First-principles data

Ta<sub>2</sub>V<sub>3</sub>Mo<sub>3</sub> [Pmm2, no. 25]
functional: r2SCAN meta-GGA
electronic DOS in a window of about ±0.2 eV centered on the Fermi energy: 1.009 states/eV per atom

MoSi2-type TaNi<sub>2</sub>, under 9 GPa
functional: DFT (PBEsol)
electronic DOS in a window of about ±0.2 eV centered on the Fermi energy: 0.438 states/eV per atom
mean carrier speed at the Fermi energy: 4.208 10⁵ m/s

epsilon-zirconium dihydride [I4/mmm, no. 139]
functional: MACE-MPA-0 (machine-learned potential)
remark: doubtful: it relaxed to a cell whose proportions differ from the given one's by over 8%
ΔH<sub>f</sub>: -0.63 eV/atom
measured: formation enthalpy -167.4 kJ/mol

GaAlAs<sub>2</sub> [P3m1, no. 156]
functional: AM05
volume: 22.9 A^3/atom

Pb<sub>2</sub>FeNbO<sub>6</sub> [Fm-3m, no. 225], NSP calculation
functional: DFT (PBE)
theoretical band gap E<sub>g</sub>: 0.00 eV
measured: PbFe0.5Nb0.5O3 (perovskite, Cm): band gap 2.55 eV (powder, UV-Vis spectroscopy)

FeBNP [P-6m2, no. 187]
functional: rev-vdW-DF2
remark: not the ground state
cell parameter a: 3.152 Å
lattice constant c: 5.455 Å
density ρ: 3.949 g/cm^3
average nearest-neighbor distance ⟨d<sub>NN</sub>⟩: 1.820 Å

Ga<sub>4</sub>Sb<sub>3</sub>As [Cm, no. 8]
functional: MACE-MPA-0 (machine-learned potential)
volume: 28.3 A^3/atom

Ga<sub>3</sub>AlAs<sub>4</sub> [P3m1, no. 156], +1% biaxial strain parallel to (0001)
functional: DFT (PBEsol)
out-of-plane strain normal to (0001): -0.429 %

Pb3SnTe4 [Cmmm]
functional: DFT (PBEsol)
theoretical lowest direct band-gap energy E<sub>dir</sub>: 0.258 eV

zinc blende beryllium selenide, -1.2% [111] uniaxial strain
functional: PBE+D3(BJ)
strain energy E<sub>s</sub>: 1.288 meV atom⁻¹
uniaxial stress σ (positive in tension): -2.014 GPa

WMo<sub>3</sub>Se<sub>3</sub>Te<sub>5</sub> [Pm, no. 6], +3% biaxial strain parallel to (001)
functional: r²SCAN+D3(BJ)
electronic DOS in a window of about ±0.4 eV centered on the Fermi energy: 0.311 states/eV per atom
strain energy E<sub>s</sub>: 21.65 meV atom⁻¹
⟨σ<sub>∥</sub>⟩ (tension positive): 4.620 GPa

CeYCo<sub>4</sub>Si<sub>4</sub> [C2/m, no. 12], +2% biaxial strain parallel to (001)
functional: DFT-LDA
longest Si–neighbour distance in the first coordination sphere: 2.556 Å
out-of-plane strain normal to (001): -1.473 %

SnGe4SeTe4 [Cm], -2% biaxial strain in the (100) plane
functional: r²SCAN+rVV10
m<sub>e</sub>*: 0.19 m₀

Ru<sub>3</sub>AgS<sub>3</sub> [P6<sub>3</sub>/m, no. 176], at the lattice parameters of Mo<sub>3</sub>AgS<sub>3</sub>
functional: DFT (PBE)
electronic DOS in a window of about ±0.4 eV centered on the Fermi energy: 0.714 states/eV per atom

Sr<sub>2</sub>ZrPbO<sub>6</sub> [Amm2, no. 38]
functional: SCAN
theoretical lowest direct band-gap energy E<sub>dir</sub>: 1.621 eV

Hf<sub>3</sub>ZrN<sub>4</sub> [Pm-3m, no. 221]
functional: PET-OMAD-S (machine-learned potential)
ΔH<sub>f</sub>: -1.95 eV/atom